First-principles data

Ga3Si5P2 [#166], spin-unpolarized
functional: DFT-r2SCAN
mean atomic volume: 20.5 Å³ per atom

NaBe2BO3F2 [#9]
functional: r2SCAN+rVV10
remark: without LO-TO splitting
highest optical phonon frequency at Γ: 1423 cm⁻¹

V2O5 [#63]
functional: DFT-HSE06
calculated minimum direct energy gap: 1.08 eV
observed: V2O5 (Pmmn): smallest direct gap = 2.3 eV (powder, diffuse reflectance)

PtMgLi2 [#216]
functional: DFT-r2SCAN
theoretical density: 6.38 g/cm^3
energy relative to competing phases: 11 meV/atom
cohesive energy (E_coh): 3.18 eV atom⁻¹
N(EF): 0.29 per eV per atom